Compound & Symmetry & System & Method & Remark & Result & expt. \\
\hline
W3MoS8 & No. 187 & - & PBE+D3(BJ) & - & volume 17.4 Å^3/atom & - \\
Sr2CoMoO6 & No. 225 & pressure: 2 GPa & rSCAN & - & magnetic moment per atom 0.30 Bohr magnetons per atom & - \\
HfSnCl8 & No. 3 & -4.5% strain along the [100] axis, no transverse cell relaxation & GGA-PBE & doubtful & hole effective mass (harmonic mean over directions) 1.653 m0 & - \\
TiNbO4 & No. 65 & - & GGA-PBEsol & - & volume 11.0 Å^3/atom & - \\
YNbO4 & No. 65 & - & PET-OMat-S (machine-learned potential) & - & modulus of rigidity (Hill average) 70.14 GPa; Young's modulus E in the Hill approximation 184.3 GPa; Poisson's ratio (Voigt–Reuss–Hill average) 0.314; polycrystalline longitudinal sound velocity 7.210 km/s; speed of sound (shear waves, polycrystal) 3.753 km/s; Debye temperature (elastic) 523.0 K & - \\
AlGaN2 & No. 156 & - & PET-OMAD-S (machine-learned potential) & - & modulus of rigidity (Hill average) 106.2 GPa; Young's modulus E in the Hill approximation 268.4 GPa; elastic stiffness coefficient c11 347.2 GPa; elastic stiffness coefficient c12 130.8 GPa; elastic stiffness coefficient c13 94.89 GPa; elastic stiffness coefficient c33 362.9 GPa & - \\
InAlPAs & No. 25 & uniaxial [001] strain of -0.5% & GGA-PBEsol & - & computed bandgap energy 1.05 eV & - \\
Fe8Co5Ni3 & No. 10 & - & EAM (force field) & doubtful: it relaxed to a cell whose proportions differ from the given one's by over 8% & lowest zone-center optical phonon frequency (negative if imaginary) 70.52 cm⁻¹ & - \\
Sr2InTaO6 & No. 12 & +2% biaxial strain parallel to (100) & HSE06@PBE & - & computed direct gap Eg,dir 5.404 eV & unstrained Sr2InTaO6 (P21/c): band gap = 3.84 eV (powder, diffuse reflectance) \\
Ca2HfSnO6 & No. 225 & - & GGA-PBE & - & volume 13.6 Å^3/atom & - \\
B2 RuAl & - & +2.4% biaxial strain parallel to (001) & r²SCAN & - & lowest zone-center optical phonon frequency (negative if imaginary) 302.7 cm⁻¹ & - \\
HfGeO4 & No. 65 & [001], [100] shear strain component = +5.4% & GGA-PBEsol & - & E_strain 16.38 meV/atom; shearing stress (τ) 8.768 GPa & - \\
MgCdS2 & No. 156 & uniaxial [11-20] strain of -3% & GGA-PBEsol & - & total (electronic + ionic) dielectric constant 7.9 & - \\
MgCdSn2O6 & No. 146 & pressure: 10 GPa & SevenNet-l3i5 (machine-learned potential) & - & volume 11.8 Å^3/atom & - \\
PTaBr8 & No. 10 & - & LDA & doubtful: the gap is so narrow that the bands may be inverted & electron effective mass 0.42 m0 & - \\
Ti3NbN4 & No. 139 & +1% biaxial strain parallel to (110) & GFN1-xTB (tight binding) & - & E_strain 2.294 meV/atom; mean biaxial stress (tension positive) 4.023 GPa & - \\
LaLi & No. 221 & - & PET-OMAD-S (machine-learned potential) & - & elastic stiffness coefficient c11 19.53 GPa; elastic stiffness coefficient c12 22.69 GPa; elastic stiffness coefficient c44 17.90 GPa & - \\
MgZn6Se7 & R3m & -0.8% biaxial strain in the (0001) plane & GGA-PBE & - & volume 23.8 Å^3/atom & - \\
GaAlAsBi & Pmm2 & -1% uniaxial strain along [001] & GGA-PBE & - & unit cell dimension a 4.307 angstrom; cell length b 4.320 angstrom; unit cell dimension c 6.047 angstrom; crystallographic density Dx 5.618 g cm⁻³; average nearest-neighbor distance ⟨dNN⟩ 2.590 angstrom; distance from arsenic to the closest atom in its first coordination shell 2.537 angstrom & - \\
LaYSc2O6 & No. 121 & - & GGA-PBE & - & electron effective mass 1.02 m0 & - \\
In2Ga8As5Sb5 & No. 8 & +2% biaxial strain parallel to (001) & GGA-PBEsol & - & unit cell dimension a 35.27 angstrom; cell length b 4.317 angstrom; unit cell dimension c 7.207 angstrom; crystallographic density Dx 5.379 g cm⁻³; average nearest-neighbor distance ⟨dNN⟩ 2.545 angstrom; distance from arsenic to the closest atom in its first coordination shell 2.460 angstrom & - \\
CuGaO2 & No. 156 & pressure: 4 GPa & PBE+D3 & - & magnetic moment per atom 0.01 Bohr magnetons per atom & - \\
Ti4GaAl3 & No. 47 & +1.5% biaxial strain parallel to (010) & LDA & doubtful: it includes the strain energy of another functional's geometry & E_strain 18.68 meV/atom & - \\
MgFeF4 & Cmmm & -2.25% uniaxial strain along [001] & GGA-PBEsol & - & magnetic moment per atom 0.67 Bohr magnetons per atom & - \\
SnSrTi2O6 & No. 99 & - & PW91 & doubtful & hole effective mass (harmonic mean over directions) 0.743 m0 & - \\
SnCdTe2 & No. 166 & - & GGA-PBEsol & without LO-TO splitting & maximum zone-center phonon frequency (no LO-TO splitting) 125 cm⁻¹ & - \\
Si3C & No. 115 & +2.4% biaxial strain parallel to (001) & Tersoff (force field) & - & lowest zone-center optical phonon frequency (negative if imaginary) 332.4 cm⁻¹ & - \\
GePb4C & P3m1 & - & vdW-DF-cx & - & N(E) within ~0.2 eV of EF 0.417 states/eV per atom & - \\
Ti4NbN5 & R-3m & +1.6% uniaxial strain along [0001] & GGA-PBE & - & N(E) within ~0.2 eV of EF 0.424 states/eV per atom & - \\
PbIn9 & No. 5 & - & MACE-MPA-0 (machine-learned potential) & - & formation energy from the elements 0.01 eV atom⁻¹ & - \\
ScTaAg2Ga2 & No. 26 & - & MACE-MPA-0 (machine-learned potential) & - & formation energy from the elements -0.17 eV atom⁻¹ & - \\
MgAgC2 & No. 187 & pressure: 6 GPa & LDA & - & volume 13.2 Å^3/atom & - \\